DFT results

formula	space group	case	theory	result	experiment
Cr3Si-type Nb3Si	-	+1.2% biaxial strain in the (111) plane	DFT (r2SCAN)	lattice constant a 5.116 Å; density 7.612 g/cm³; mean distance to the nearest neighbour 2.631 Å; shortest distance from Nb to its first shell of neighbours 2.558 Å; longest distance from Nb to its first shell of neighbours 3.183 Å; strain normal to the (111) plane -1.191 %	unstrained Nb3Si (A15, Pm-3n): a = 5.091 Å; unstrained Nb3Si (hexagonal): density = 7.8 g/cm³
TaMoCo4Al2	P4/mmm, no. 123	+1.5% biaxial strain in the (001) plane	DFT-PBEsol	lattice constant a 4.192 Å; lattice constant c 5.771 Å; density 9.280 g/cm³; mean distance to the nearest neighbour 2.539 Å; shortest distance from Mo to its first shell of neighbours 2.533 Å; longest distance from Mo to its first shell of neighbours 2.533 Å	-
bismuth dioxide (BiO2)	C2/c, no. 15	-	hybrid DFT (HSE06)	lattice constant a 12.38 Å; lattice constant b 5.129 Å; lattice constant c 5.656 Å; density 9.265 g/cm³; mean distance to the nearest neighbour 2.097 Å; β of the conventional cell 105.9 °	a = 12.367, b = 5.118, c = 5.567 Å (powder diffraction, on the paper's own axes)
MoIr3	P63/mmc	-	DFT (r2SCAN)	lattice constant a 5.512 Å; lattice constant c 4.395 Å; density 19.31 g/cm³; mean distance to the nearest neighbour 2.713 Å; shortest distance from Mo to its first shell of neighbours 2.715 Å; longest distance from Mo to its first shell of neighbours 2.756 Å	a = 5.487, c = 4.385 Å (polycrystal, X-ray powder diffraction)
C26H10F2N4S2	P-1	at 2 GPa	HSE06+D3	lattice constant a 6.794 Å; lattice constant b 7.593 Å; lattice constant c 8.833 Å; density 1.776 g/cm³; mean distance to the nearest neighbour 1.215 Å; shortest distance from H to its first shell of neighbours 1.077 Å	C26H10F2N4S2 (P-1): a = 7.161, b = 7.949, c = 9.108 Å (on the paper's own axes)
body-centered cubic silver	-	-	DFT (r2SCAN)	lattice constant a 3.268 Å; density 10.27 g/cm³; mean distance to the nearest neighbour 2.830 Å; shortest distance from Ag to its first shell of neighbours 2.830 Å; longest distance from Ag to its first shell of neighbours 2.830 Å	Ag (cubic close-packed, Fm-3m): density = 10.5 g/cm³
Ru2Al3	I4/mmm	-1.5% biaxial strain in the (001) plane	DFT (r2SCAN)	lattice constant a 3.032 Å; lattice constant c 14.44 Å; density 7.084 g/cm³; mean distance to the nearest neighbour 2.519 Å; shortest distance from Ru to its first shell of neighbours 2.492 Å; longest distance from Ru to its first shell of neighbours 3.039 Å	-
RuCoIr6	P4/mmm, no. 123	at 2.5 GPa	DFT (r2SCAN)	lattice constant a 3.793 Å; lattice constant c 7.588 Å; density 19.98 g/cm³; mean distance to the nearest neighbour 2.674 Å; shortest distance from Co to its first shell of neighbours 2.671 Å; longest distance from Co to its first shell of neighbours 2.682 Å	-
CuSb	P2_1/m, no. 11	at 4 GPa	DFT (r2SCAN)	lattice constant a 3.797 Å; lattice constant b 3.894 Å; lattice constant c 5.207 Å; density 8.573 g/cm³; mean distance to the nearest neighbour 2.604 Å; shortest distance from Sb to its first shell of neighbours 2.692 Å	-
PdIn2F5	P4/mmm	+2% biaxial strain in the (001) plane	DFT (r2SCAN)	lattice constant a 6.057 Å; lattice constant c 4.213 Å; density 4.630 g/cm³; mean distance to the nearest neighbour 2.244 Å; shortest distance from F to its first shell of neighbours 1.966 Å; longest distance from F to its first shell of neighbours 2.107 Å	-
TiV2NiSi2	R-3m, no. 166	-4.5% biaxial strain in the (0001) plane	DFT (r2SCAN)	lattice constant a 3.558 Å; lattice constant c 24.46 Å; density 4.917 g/cm³; mean distance to the nearest neighbour 2.426 Å; shortest distance from Ti to its first shell of neighbours 2.586 Å; longest distance from Ti to its first shell of neighbours 2.971 Å	-
Ba3Sn5	Cmcm, no. 63	+3% biaxial strain in the (001) plane	DFT (r2SCAN)	lattice constant a 11.44 Å; lattice constant b 9.401 Å; lattice constant c 11.06 Å; density 5.614 g/cm³; mean distance to the nearest neighbour 3.231 Å; shortest distance from Ba to its first shell of neighbours 3.476 Å	Ba3Sn5 (Cmcm): a = 10.995, b = 8.987, c = 11.176 Å (on the paper's own axes)
TiNbPd8	P4/m, no. 83	at 2 GPa	DFT (r2SCAN)	lattice constant a 6.240 Å; lattice constant c 3.835 Å; density 11.03 g/cm³; mean distance to the nearest neighbour 2.737 Å; shortest distance from Ti to its first shell of neighbours 2.730 Å; longest distance from Ti to its first shell of neighbours 2.798 Å	-
Co6Sn5Al	Cmmm, no. 65	+2.4% biaxial strain in the (010) plane	DFT (r2SCAN)	lattice constant a 4.457 Å; lattice constant b 12.74 Å; lattice constant c 6.298 Å; density 9.047 g/cm³; mean distance to the nearest neighbour 2.604 Å; shortest distance from Co to its first shell of neighbours 2.584 Å	-
AlSiSb	P3m1, no. 156	-3% biaxial strain in the (11-20) plane	DFT (r2SCAN)	lattice constant a 4.114 Å; lattice constant c 10.09 Å; density 3.874 g/cm³; mean distance to the nearest neighbour 2.496 Å; shortest distance from Si to its first shell of neighbours 2.413 Å; longest distance from Si to its first shell of neighbours 2.560 Å	-
MnAl3	P4_2/mnm, no. 136	+1.6% biaxial strain in the (001) plane	DFT-PBEsol	lattice constant a 6.298 Å; lattice constant c 6.473 Å; density 3.515 g/cm³; mean distance to the nearest neighbour 2.420 Å; shortest distance from Mn to its first shell of neighbours 2.414 Å; longest distance from Mn to its first shell of neighbours 2.483 Å	unstrained MnAl3 (phase not stated): density = 3.896 g/cm³ (X-ray)
Zr4Pt2NiPd	Pm, no. 6	-	DFT (r2SCAN)	lattice constant a 5.393 Å; lattice constant b 4.305 Å; lattice constant c 6.378 Å; density 10.32 g/cm³; mean distance to the nearest neighbour 2.739 Å; β of the conventional cell 90.04 °	-
Nb3MoRu2	P4/mmm, no. 123	-1.5% uniaxial strain along [001]	DFT (r2SCAN)	lattice constant a 3.202 Å; lattice constant c 9.363 Å; density 9.976 g/cm³; mean distance to the nearest neighbour 2.727 Å; shortest distance from Mo to its first shell of neighbours 2.734 Å; longest distance from Mo to its first shell of neighbours 2.734 Å	-
Sc6CoNi	Pmmm	+1.2% uniaxial strain along [010]	DFT-PBEsol	lattice constant a 3.141 Å; lattice constant b 6.394 Å; lattice constant c 7.771 Å; density 4.122 g/cm³; mean distance to the nearest neighbour 2.793 Å; shortest distance from Sc to its first shell of neighbours 2.672 Å	-
NbWPtCu	Pmm2, no. 25	at 16 GPa	DFT (r2SCAN)	lattice constant a 2.681 Å; lattice constant b 4.397 Å; lattice constant c 4.821 Å; density 15.65 g/cm³; mean distance to the nearest neighbour 2.676 Å; shortest distance from Cu to its first shell of neighbours 2.672 Å	-
Sr3Al2Ge2	Immm	-2.25% biaxial strain in the (100) plane	DFT (r2SCAN)	lattice constant a 4.268 Å; lattice constant b 4.761 Å; lattice constant c 18.79 Å; density 4.018 g/cm³; mean distance to the nearest neighbour 2.867 Å; shortest distance from Sr to its first shell of neighbours 3.264 Å	-
wurtzite BeO	P63mc	-3.6% uniaxial strain along [1-100]	hybrid DFT (HSE06)	lattice constant a 2.623 Å; lattice constant c 4.381 Å; density 3.110 g/cm³; mean distance to the nearest neighbour 1.612 Å; shortest distance from Be to its first shell of neighbours 1.612 Å; longest distance from Be to its first shell of neighbours 1.648 Å	unstrained BeO (hexagonal, P63mc): a = 2.7, c = 4.39 Å; unstrained BeO (α, P63mc): density = 3.01 g/cm³
YCr2Si2	I4/mmm, no. 139	-	DFT (r2SCAN)	lattice constant a 3.983 Å; lattice constant c 10.71 Å; density 4.870 g/cm³; mean distance to the nearest neighbour 2.558 Å	-
La8Pt2Se2TeS3	C2/m, no. 12	-2.25% biaxial strain in the (100) plane	DFT (r2SCAN)	lattice constant a 15.01 Å; lattice constant b 8.279 Å; lattice constant c 8.445 Å; density 7.179 g/cm³; mean distance to the nearest neighbour 2.910 Å; shortest distance from Se to its first shell of neighbours 2.959 Å	-
silicon carbide (SiC)	P-4m2, no. 115	-	DFT (r2SCAN)	lattice constant a 2.919 Å; lattice constant c 9.914 Å; density 3.153 g/cm³; mean distance to the nearest neighbour 1.798 Å	SiC (α (hexagonal), P63mc): density = 3.21 g/cm³
C8H2Cl4O4	C2/m, no. 12	at 4.5 GPa	HSE06+D3	lattice constant a 7.842 Å; lattice constant b 10.75 Å; lattice constant c 5.133 Å; density 2.333 g/cm³; mean distance to the nearest neighbour 1.333 Å; shortest distance from Cl to its first shell of neighbours 1.688 Å	-
Pd5ZnBi	P4/mmm, no. 123	+3% biaxial strain in the (001) plane	DFT (r2SCAN)	lattice constant a 4.065 Å; lattice constant c 7.358 Å; density 11.01 g/cm³; mean distance to the nearest neighbour 2.726 Å; shortest distance from Zn to its first shell of neighbours 2.719 Å; longest distance from Zn to its first shell of neighbours 2.874 Å	-
cubic hafnium(IV) nitride	I-43d, no. 220	-2.4% uniaxial strain along [111]	hybrid DFT (HSE06)	lattice constant a 6.678 Å; density 13.20 g/cm³; mean distance to the nearest neighbour 2.176 Å; shortest distance from Hf to its first shell of neighbours 2.172 Å; longest distance from Hf to its first shell of neighbours 2.514 Å; mean transverse strain 0.800 %	unstrained Hf3N4 (I-43d): a = 6.702 Å (powder); unstrained Hf3N4 (cubic (c-Hf3N4), I-43d): density = 13.06 g/cm³
nitrogen (N)	Cmcm, no. 63	at 3 GPa	HSE06+D3	lattice constant a 4.296 Å; lattice constant b 5.519 Å; lattice constant c 5.289 Å; density 1.484 g/cm³; mean distance to the nearest neighbour 1.101 Å; shortest distance from N to its first shell of neighbours 1.101 Å	N (solid) at ambient pressure: density = 1.03 g/cm³ (frozen solid)
VMo3	Fm-3m	at 2.5 GPa	DFT (r2SCAN)	lattice constant a 6.202 Å; density 9.432 g/cm³; mean distance to the nearest neighbour 2.686 Å; shortest distance from Mo to its first shell of neighbours 2.686 Å; longest distance from Mo to its first shell of neighbours 2.686 Å; change in volume -0.952 %	-
SrCaS2O8	R-3, no. 148	-	hybrid DFT (HSE06)	lattice constant a 4.975 Å; lattice constant c 22.00 Å; density 3.379 g/cm³; mean distance to the nearest neighbour 1.655 Å; shortest distance from O to its first shell of neighbours 1.466 Å; longest distance from O to its first shell of neighbours 1.467 Å	-
YNi4B	P6/mmm, no. 191	+1% biaxial strain in the (0001) plane	DFT (r2SCAN)	lattice constant a 5.000 Å; lattice constant c 6.835 Å; density 7.507 g/cm³; mean distance to the nearest neighbour 2.239 Å; shortest distance from B to its first shell of neighbours 2.022 Å; longest distance from B to its first shell of neighbours 2.022 Å	-